Simulation summary

With DFT-r2SCAN, we obtain for ordered Cd₀.₅Hg₀.₅SnSe [Pccm, no. 49] (1 + 1 superlattice) an E_form of -0.24 eV atom⁻¹.
As measured, SrO (Fm-3m) has a volume of 17.19 Å³/atom (298 K, diffraction). Calculations on rock-salt SrO [Fm3̄m, no. 225] with DFT-r2SCAN yield a volume per atom of 17.3 Å³ per atom.
Calculations on MnNi₂Pd₂Cu₃ [P4/mmm, no. 123] (2 + 2 superlattice) with DFT-PBEsol (remark: not the ground state) yield a D_calc of 9.870 g/cm³, an average nearest-neighbour interatomic distance of 2.520 Å, a cell parameter a of 3.767 Å, a lattice constant c of 13.66 Å, a mean bond length at the Pd site for 8-fold coordination of 2.632 Å and a mean bond length at the Ni site for 8-fold coordination of 2.455 Å.
Calculations on VZnAlGa [Pmm2] (2 + 2 superlattice) with MS-PBEl yield an average DOS within approximately ±0.4 eV of the Fermi level of 0.546 states/eV per atom.
With r²SCAN+rVV10, we obtain for Mo2CoNi [Pmm2] a volume per atom of 12.6 Å³ per atom.
With AM05, we obtain for ZnCoPd₆ [P6̄m2, no. 187] (1 + 1 superlattice) an average DOS within approximately ±0.4 eV of the Fermi level of 1.180 states/eV per atom, a spin polarization near the Fermi level of -37.92 % and a largest local magnetic moment (spin contribution) of 2.013 μB.
With DFT-PBEsol, we obtain for Co6Al5Ge [Cmmm] an E_form of -0.54 eV atom⁻¹.
With DFT-r2SCAN, we obtain for Hf₂WAl₂Ga [C2/m, no. 12] an E_form of -0.40 eV atom⁻¹.
Calculations on ordered Mo₀.₅W₀.₅Cr₅ [Pmma, no. 51] (2 + 2 superlattice) with DFT-r2SCAN yield an average DOS within approximately ±0.4 eV of the Fermi level of 0.675 states/eV per atom.
Calculations on Zr₄CuP [P4/mcc, no. 124] with DFT-r2SCAN yield a volume per atom of 18.9 Å³ per atom.
Calculations on Y₄Zn₂MgAl [P4/mmm, no. 123] (1 + 1 superlattice) with DFT-PBEsol yield an average DOS within approximately ±0.4 eV of the Fermi level of 0.771 states/eV per atom.
Calculations on SrNiPtGe [P2/c, no. 13] (2 + 2 superlattice) with SOGGA (remark: doubtful: it includes the strain energy of another functional's geometry) yield an E_form of -0.53 eV atom⁻¹.
With DFT-PBEsol, we obtain for Ti₃Ta [Pmmn, no. 59] a volume per atom of 16.9 Å³ per atom.
With DFT-HSE06, we obtain for chalcopyrite-type ZnSnP₂ a volume per atom of 22.7 Å³ per atom.
With DFT-HSE06, we obtain for BaPbTi₂S₆ [P4/mmm, no. 123] (2 + 2 superlattice) an E_form of -1.33 eV atom⁻¹.
With DFT (LDA), we obtain for Co₈N [Fm3̄m, no. 225] a net magnetic moment μ of 1.22 μB per atom.
Calculations on Cu₃Ni₃Li₂ [R3̄m, no. 166] (2 + 2 superlattice) with DFT-PBEsol yield a net magnetic moment μ of 0.09 μB per atom.
Calculations on Au₄AgIn [Cmmm, no. 65] with WC (remark: doubtful: it includes the strain energy of another functional's geometry) yield an E_form of -0.09 eV atom⁻¹.
Calculations on GeScBiS2Te2 [Imm2] (1 + 1 superlattice) with DFT-r2SCAN yield a volume per atom of 28.4 Å³ per atom.
With DFT (LDA), we obtain for WRe4Al [F-43m] (remark: doubtful: it includes the strain energy of another functional's geometry) an E_form of 0.33 eV atom⁻¹.
Calculations on K₂BiSbS₂Te₂ [Pm, no. 6] (3 + 3 superlattice) with MACE-MPA-0 (machine-learned potential) yield an E_form of -0.66 eV atom⁻¹.
With DFT-PBEsol, we obtain for SrNiCuGe [P6₃mc, no. 186] an E_form of -0.36 eV atom⁻¹.
Calculations on Fe₂Pt₂NiAuCu₂ [P4̄m2, no. 115] (1 + 1 superlattice) with DFT-r2SCAN yield a D_calc of 13.72 g/cm³, an average nearest-neighbour interatomic distance of 2.599 Å, a cell parameter a of 3.864 Å, a lattice constant c of 7.171 Å, a mean bond length at the Au site for 12-fold coordination of 2.709 Å and a mean bond length at the Ni site for 12-fold coordination of 2.627 Å.
Calculations on Au₂InSn [P3̄m1, no. 164] (2 + 2 superlattice) with DFT-HSE06 yield a calculated band-gap energy of 0.00 eV.